Computed values

When hexagonal lanthanum oxide is calculated with HSE06, the volume is 16.3 Å³/atom. In experiments on La2O3 (Ia-3), the volume is 18.62 Å³/atom (diffraction).
We ran HSE06 on galenobismutite (PbBi₂S₄) and found that its calculated least direct gap is 1.68 eV.
When SrLaHf2N4 (R-3m) is calculated with r2SCAN, the formation energy is -1.69 eV/atom.
When Ba₃SnO₄ (Pmn2₁, No. 31) is calculated with HSE06, the net magnetic moment is 0.00 μB/atom.
We ran an estimate of Ce³⁺'s light (PBEsol ΔSCF and a learned potential's force constants, scaled to measurement) on BaCaGeO₄ (Pnma, No. 62) and found that its estimated energy of Ce³⁺'s 5d-4f emission is 2.83 eV.
We ran PBEsol on BaZn₂Ga₂N₄ (P4₂/m, No. 84) and found that its formation energy is -0.43 eV/atom.
When CaAl₂SiN₄ (P3₁21, No. 152) is calculated with DD-r²SCANH, the excess of the least direct gap over the band gap by DD-r2SCANH is 0.03 eV.
When HfRu₈Si₇ (P4/mmm, No. 123) is calculated with r2SCAN, the shear modulus is 105 GPa and the Young's modulus is 278 GPa.
We ran G0W0 from r²SCAN on Bi₂GeS₄ (R-3m, No. 166) and found that its calculated band gap by G0W0 is 1.22 eV.
We ran r2SCAN on Re16Al16Si15As (P4mm) and found that its bulk modulus is 222 GPa.
We ran r2SCAN on the (10-11) facet of Y₃Si₂ (R-3, No. 148) and found that its work function is 3.24 eV.
We ran HSE06 on Zn3BeAlAsS4 (P1) and found that its calculated band gap is 3.40 eV.
When the (0001) surface of Tl (P63/mmc) is calculated with r2SCAN, the work function is 3.64 eV. When Tl (P63/mmc) is measured, the work function is 3.68 eV (photoelectric).
We ran r²SCAN+rVV10 on Cu₅In₁₇Se₂₈ (P1, No. 1) and found that its calculated band gap is 0.00 eV.
When La₂GaAl₃ (Fmmm, No. 69) is calculated with r2SCAN, the bulk modulus is 66 GPa.
We ran r2SCAN on Co₂Ni₃Be₄Si₂ (Immm, No. 71) and found that its net magnetic moment is 0.00 μB/atom.